Calculated properties

Within r2SCAN+rVV10, K2ZrSnTe5 (P-1) is found to have a volume of 35.2 Å³ per atom.

Within DFT-r2SCAN, PtLaSi3 (I4mm) is found to have a volume of 18.4 Å³ per atom.

Within DFT-r2SCAN, Zn2SbN3 (Imm2) is found to have a volume of 12.9 Å³ per atom.

Hg2GeSe (P-3m1) was studied in DFT-PBEsol, where its volume equals 23.8 Å³ per atom.

In3ScO6 (R3) was studied in DFT-HSE06, where its volume equals 12.4 Å³ per atom.

Within r2SCAN+rVV10, Al2ZnSiP4 (Pmn21) is found to have a volume of 19.6 Å³ per atom.

BeLi6Si2 (P-6m2) was studied in DFT-r2SCAN, where its volume equals 13.4 Å³ per atom.

As measured, CdGeO3 (C2/c) has a volume of 12.98 Å³/atom (diffraction). CdGeO3 ilmenite (R-3) was studied in rev-vdW-DF2, where its volume equals 11.6 Å³ per atom.

TiPd7 (Fm-3m) was studied in DFT-r2SCAN, where its volume equals 14.9 Å³ per atom.

Within DFT-r2SCAN, La3Os (Cmcm) is found to have a volume of 31.6 Å³ per atom.

ScAc2YO6 (R3) was studied in DFT-r2SCAN, where its volume equals 15.0 Å³ per atom.

Be2Zn2P3 (I-4m2) was studied in DFT-r2SCAN, where its volume equals 16.2 Å³ per atom.

Within r2SCAN+rVV10, RbCl3 (Pnma) is found to have a volume of 29.0 Å³ per atom.

Within vdW-DF-cx, PbGe3S4 (Pm) is found to have a volume of 21.4 Å³ per atom.

ordered Cs0.5Rb0.5PbBr3 (Pm) was studied in r2SCAN+rVV10, where its volume equals 38.8 Å³ per atom.

Within r2SCAN+rVV10, MoSc2O6 (P-31m) is found to have a volume of 11.2 Å³ per atom.